Benchmark for Yb2AlSi2 (P4/mbm)

Band gap. Calculations give 0.00 eV with DFT-r2SCAN. Measurements give 0 eV (a metal, no gap).

Volume. Calculations give 19.95 Å³/atom with DFT-r2SCAN. Measurements give 19.34 Å³/atom (diffraction).